Computed values

- ordered Hg0.5Zn0.5S (space group R3m): r2SCAN+rVV10 volume per atom 22.3 Å3/atom
- HgP2 (space group P63/mmc): r2SCANh volume per atom 23.7 Å3/atom
- ZnGa2GeN4 (space group Pmn21): r2SCAN+rVV10 volume per atom 11.3 Å3/atom
- ScMg2Rh3 (space group P4/mmm): DFT-r2SCAN volume per atom 15.3 Å3/atom
- Ba2Bi2O5 (space group P21/c): r2SCAN+rVV10 volume per atom 18.3 Å3/atom
- Hf2RuAl3 (space group P63/mmc): DFT-r2SCAN volume per atom 16.7 Å3/atom
- copper aluminum disulfide (space group R-3m): DFT-HSE06 volume per atom 18.6 Å3/atom [experiment: CuAlS2 (I-42d): volume 18.57 Å³/atom (diffraction)]
- yavapaiite-type BaGe(PO4)2: DFT-HSE06 volume per atom 13.2 Å3/atom [experiment: volume 12.95 Å³/atom (293 K, diffraction)]
- NiAs-type VP (space group P63/mmc): DFT-r2SCAN volume per atom 14.0 Å3/atom [experiment: volume 13.62 Å³/atom (diffraction)]
- rhombohedral neodymium aluminum borate: DFT-HSE06 volume per atom 9.2 Å3/atom
- HfTa2Te6 (space group C2/m): optB86b-vdW volume per atom 27.5 Å3/atom
- CaAlO(BO3) (space group Ccc2): DFT-r2SCAN volume per atom 12.9 Å3/atom [experiment: volume 12.89 Å³/atom (diffraction)]
- Sc3AsTe3 (space group Pm-3m): r2SCAN+rVV10 volume per atom 26.4 Å3/atom
- NiRh3O6 (space group P2/m): DFT-r2SCAN volume per atom 10.7 Å3/atom
- Tb5Mg24 (space group I-43m): DFT-r2SCAN volume per atom 24.5 Å3/atom
- LaAuSn (space group P63mc): DFT-r2SCAN volume per atom 26.4 Å3/atom
- AgMgInSe3 (space group Cm): DFT-r2SCAN volume per atom 27.5 Å3/atom
- Sr2IrGa (space group R3m): DFT-r2SCAN volume per atom 33.0 Å3/atom
- Ga4GeSb2Se (space group I-4): r2SCAN+rVV10 volume per atom 25.9 Å3/atom
- ordered Sr0.2Ca0.8O (space group C2/m): DFT-r2SCAN volume per atom 14.5 Å3/atom
- ScV2O6 (space group Cm): r2SCANh volume per atom 11.1 Å3/atom
- SiTeS (space group P21/c): r2SCAN+D4 volume per atom 29.6 Å3/atom
- β-zinc oxalate: DFT-r2SCAN volume per atom 10.4 Å3/atom
- Li2SrAg2 (space group P4/mmm): DFT-r2SCAN volume per atom 23.3 Å3/atom